{"formula": "CrCo3O8", "sg": "R-3m", "case": "sheet, 2 layers", "xc": "PBE+D3(BJ)", "density of states within about 0.2 eV of the Fermi level [states/eV per atom]": 0.760, "largest spin moment on one atom [μB]": 1.362}
{"formula": "WMo", "case": "(001) film, about 13 Å thick ({110} on the underlying cubic axes), with Ta for the outermost Mo", "xc": "WC", "remark": "doubtful: the average over energy may be far from the value at the Fermi level itself, and can even change the other way", "density of states within about 0.2 eV of the Fermi level [states/eV per atom]": 0.710}
{"formula": "rhombohedral Ba2PCl", "sg": "R-3m, No. 166", "case": "selenium on the chlorine site, 1 out of 7", "xc": "PBEsol", "lattice constant a [Å]": 4.572, "lattice constant c [Å]": 22.55, "mean distance from the doped site to its 6 nearest neighbours [Å]": 3.283, "change in volume per atom [%]": 0.241}
{"formula": "zinc-blende InSb", "sg": "F-43m", "case": "(110) surface, 4.7 Å film", "xc": "LDA", "ionization potential [eV]": 5.0, "experiment": "ionisation energy = 4.77 eV (single crystal, (110) face, photoelectric threshold)"}
{"formula": "tetragonal Zr2N", "sg": "P42/mnm, No. 136", "case": "(001) facet, 8.2 Å slab", "xc": "PBEsol", "mean distance to the nearest neighbour [Å]": 2.160, "distance between the film's outermost nuclei [Å]": 6.335, "shortest distance between two atoms [Å]": 2.072}
{"formula": "NiS", "sg": "Fm-3m", "case": "(001) surface, 9.3 Å film", "xc": "PET-OMat-S (machine-learned potential)", "surface energy [J/m²]": 0.2}
{"formula": "Mo3WO12", "sg": "P1", "xc": "PET-OMat-S (machine-learned potential)", "bulk modulus [GPa]": 42}
{"formula": "orthorhombic RuOCl2", "sg": "Immm, No. 71", "xc": "PBE+D3(BJ)", "energy of formation [eV per atom]": -0.8}
{"formula": "hexagonal graphite (C)", "case": "two-dimensional structure, 3L", "xc": "r2SCAN", "calculated band gap [eV]": 0.0, "experiment": "C (P63/mmc): band gap = 0.0 eV (film, 1 layer, electrical transport in field-effect transistors)"}
{"formula": "orthorhombic CoPtSi2", "sg": "Pmc21, No. 26", "xc": "PET-OMat-S (machine-learned potential)", "shear modulus (Hill average) [GPa]": 82.71, "Young's modulus (Hill average) [GPa]": 215.6, "Poisson's ratio (Hill average)": 0.303, "longitudinal speed of sound in a polycrystal [km/s]": 5.530, "transverse speed of sound in a polycrystal [km/s]": 2.940, "elastic Debye temperature [K]": 411.2}
{"formula": "cubic LaB12", "sg": "Fm-3m, No. 225", "case": "(001) facet, 7.6 Å slab", "xc": "PBE", "work function [eV]": 4.6}
{"formula": "monoclinic Ge2SSe", "sg": "P21/m, No. 11", "xc": "rVV10", "energy of formation [eV per atom]": -0.3}
{"formula": "L10 NiPt", "sg": "P4/mmm, No. 123", "xc": "r2SCAN", "density of states within about 0.4 eV of the Fermi level [states/eV per atom]": 1.038, "spin polarisation near the Fermi level [%]": -62.61, "largest spin moment on one atom [μB]": 1.004, "experiment": "Ni0.5Pt0.5 (alloy, Fm-3m): ordered moment = 0.28 μB (for Ni, magnetic diffuse neutron scattering)"}
{"formula": "monoclinic InGaAs2", "sg": "C2, No. 5", "xc": "PBE", "energy of formation [eV per atom]": -0.3}
{"formula": "Sc2O2S", "sg": "P63/mmc", "case": "Ti substituting for Sc, 25% Ti", "xc": "WC", "net spin moment of the cell [μB]": 0.952, "largest spin moment on one atom [μB]": 1.045}
{"formula": "tetragonal Mg2CdZnO4", "sg": "P4mm, No. 99", "case": "neutral magnesium antisite on the cadmium site, 32-atom supercell", "xc": "PBE0@PBE", "calculated widest gap near the Fermi level [eV]": 2.492, "calculated gap between filled and empty levels [eV]": 2.492}